Calculated properties

ZnPInS4 (Imma) by GGA-PBEsol (remark: without LO-TO splitting) -> maximum zone-center phonon frequency (no LO-TO splitting) 361 cm^-1
YRuSi (P4/nmm) by vdW-DF-cx -> V/N 18.8 Å^3/atom
double perovskite Ba2ScNbO6 (Fm-3m) by r²SCAN -> frequency of the lowest Γ-point optical mode (negative values denote imaginary frequencies) 108.9 cm^-1
Co3Ag2Ni3 (P3m1) by PET-OMat-S (machine-learned potential) -> frequency of the lowest Γ-point optical mode (negative values denote imaginary frequencies) 35.71 cm^-1
InAlCl6 (C2) by vdW-DF-cx -> V/N 24.8 Å^3/atom
Nb4Rh4Ga2BiSb (I-4) by HSE -> frequency of the lowest Γ-point optical mode (negative values denote imaginary frequencies) 97.62 cm^-1
Ag2RuBr6 (R-3) by PBE0 -> magnetization M 0.22 μ_B/atom
Rb3TlCl4 (I4/mmm), -1.5% biaxial strain in the (100) plane by r²SCAN (remark: without LO-TO splitting) -> maximum zone-center phonon frequency (no LO-TO splitting) 145 cm^-1
SrCa5Se6 (C2/m) by r²SCAN -> formation enthalpy -2.33 eV per atom
β-ZrSi (Cmcm), +2.4% uniaxial strain along [010] by AM05 -> V/N 17.5 Å^3/atom [experiment: unstrained ZrSi (Cmcm): volume 17.49 Å³/atom (diffraction)]
Y3H3I2ClBr3 (Cm) by rVV10 -> V/N 23.8 Å^3/atom
Rb2Ag2TiSe4 (C222) by GGA-PBEsol -> compression modulus 26 GPa
PdAuIn2 (P4/mmm), at 10 GPa by WC -> average DOS within approximately ±0.2 eV of the Fermi level 0.243 states/eV per atom, Fermi velocity averaged over the Fermi surface 11.23 10⁵ m/s
SrGa2O4 (P21/m) by r²SCAN -> εs 12.5 [experiment: SrGa2O4 (phase not stated): static permittivity 9.2 (ceramic, at microwave frequency, sintered at 1275 C)]
CrNi2 (Cmcm) by GGA-PBEsol -> V/N 10.5 Å^3/atom
WAl (P4/nmm) by r²SCAN (remark: without LO-TO splitting) -> maximum zone-center phonon frequency (no LO-TO splitting) 375 cm^-1
Ti2InC (P63/mmc), +1.2% biaxial strain in the (10-10) plane by PET-OMat-S (machine-learned potential) -> V/N 15.5 Å^3/atom
Hf2SnS2Se4 (P3m1), -2% uniaxial strain along [11-20] by rVV10 -> frequency of the lowest Γ-point optical mode (negative values denote imaginary frequencies) 17.37 cm^-1
InCu2Ga3O6 (C2/m) by HSE12s (remark: doubtful: the cell and its end members may not have kept one structure) -> formation energy referenced to the R-3m phases of CuGaO2 and InGaO2 129.2 meV/atom
Nb3B4 (Immm), -1.6% biaxial strain in the (100) plane by MACE-MPA-0 (machine-learned potential) -> energy relative to the unstrained structure 10.78 meV/atom, average in-plane normal stress (+ tensile, − compressive) -10.49 GPa
SrCu2O2 (I41/amd) by r²SCAN -> V/N 14.6 Å^3/atom
SrLaNi4 (F-43m) by HSE (remark: doubtful: it includes the strain energy of another functional's geometry) -> formation enthalpy -0.06 eV per atom
CsBrF2 (Pnnm) by r²SCAN -> theoretical density 3.746 g/cm^3, average nearest-neighbour interatomic distance 2.246 Å, unit-cell parameter a 5.872 Å, unit-cell edge length b 7.700 Å, lattice constant c 4.918 Å, mean interatomic distance between bromine and its 2 nearest neighbouring atoms 1.973 Å
Sr2CdSb2 (Cmc21), -1% uniaxial strain along [001] by AM05 -> V/N 32.9 Å^3/atom
CaRhPtO6 (P312) by vdW-DF2 -> V/N 13.7 Å^3/atom
MgHg3RhNi (C2/m), at 12 GPa by GGA-PBEsol (remark: without LO-TO splitting) -> maximum zone-center phonon frequency (no LO-TO splitting) 378 cm^-1
Tl2CdZnF6 (P4/mmm) by r²SCAN -> frequency of the lowest Γ-point optical mode (negative values denote imaginary frequencies) 30.96 cm^-1, average high-frequency dielectric constant 3.144, isotropically averaged refractive index n(λ → ∞) 1.773, linear birefringence (e-ray index minus o-ray index) 0.003
Pd3FeAg2 (P4/mmm) by GGA-PBEsol (remark: doubtful: it relaxed to a cell whose proportions differ from the given one's by over 8%) -> average DOS within approximately ±0.4 eV of the Fermi level 0.636 states/eV per atom, electron spin polarization in an energy window around EF -40.88 %, highest spin magnetic moment among all atomic sites 3.073 Bohr magnetons
MgCdHf2O6 (Amm2) by MACE-MPA-0 (machine-learned potential) (remark: doubtful: the cell and its end members may not have kept one structure) -> formation energy referenced to the Cmcm phases of CdHfO3 and MgHfO3 2.489 meV/atom
HfSn2 (I4/mmm) by HSE (remark: doubtful: it includes the strain energy of another functional's geometry) -> formation enthalpy -0.16 eV per atom
Sc3GaAl2N6 (P3m1) by MACE-MPA-0 (machine-learned potential) -> V/N 12.7 Å^3/atom
PdSe5 (P2/m) by r²SCAN -> mean Se NN distance 2.503 Å